First-principles data

Within HSE06, LiZrCoSi (F-43m) (cell parameters taken from LiZrIrSi) is found to have a mean electron mass of 1.08 m_e.

Within PBEsol, Ba₂TiSnO₆ (Fm-3m) (-1.5% biaxial strain parallel to (001)) is found to have a density of 6.863 g/cm³, a mean distance to the nearest neighbour of 2.138 Å, a shortest distance from Sn to its first shell of neighbours of 2.046 Å, a longest distance from Sn to its first shell of neighbours of 2.095 Å and a strain normal to the (001) plane of 1.054 %.

ScInSeTe₂ (R-3m) (R-3m atomic arrangement with 33% mixed pairs) was studied in rev-vdW-DF2, where its energy relative to the R-3m order with 0% unlike pairs equals 23.18 meV/atom.

Within PBEsol, RbFeCl₃ (Pm-3m) (ε_[001] = -0.75%, uniaxial) is found to have a volume of 22.8 Å³/atom.

D03 triiron aluminide (-2% biaxial strain parallel to (111)) was studied in EAM (force field), where its energy relative to the unstrained cell equals 9.758 meV/atom and its mean in-plane stress, positive in tension equals -6.396 GPa.

Rb₂IrCl₂Br₄ (I4/mmm) (cell parameters taken from Cs₂IrCl₂Br₄) was studied in r2SCAN, where its density of states within about 0.2 eV of the Fermi level equals 0.677 states/eV per atom, its spin polarisation near the Fermi level equals -94.56 % and its largest spin moment on one atom equals 0.612 μB.

Within LDA, Ru₃Co (Imm2) (remark: doubtful: it includes the strain energy of another functional's geometry) is found to have an energy of formation of 0.10 eV/atom.

Experiment gives Co2FeSi (Fm-3m) a = 5.66 Å (L2_1, single crystal, Laue diffraction). Within PBEsol, full-Heusler Co₂FeSi is found to have a lattice constant a of 5.543 Å, a density of 7.869 g/cm³ and a mean distance to the nearest neighbour of 2.400 Å.

C₁₀H₁₄N₄NiO₁₀ (P-1) was studied in HLE17, where its net moment equals 0.05 μB/atom.

Within TPSS, ordered IrNiGe₁.₅Si₀.₅ (Pm) (remark: doubtful: it includes the strain energy of another functional's geometry) is found to have an energy of formation of -0.39 eV/atom.

Experimentally, unstrained SrNb2O6 (P21/c) has a band gap of 4.18 eV (powder, UV-vis diffuse reflectance absorption edge). strontium metaniobate (P-31m) (-2.4% biaxial strain parallel to (0001)) was studied in mBJ, where its computed smallest direct gap equals 4.767 eV.

Within HSE12, C14H8Se2 (P21/c) is found to have a computed smallest direct gap of 3.373 eV and a hole mass (harmonic mean over directions) of 2.982 m_e.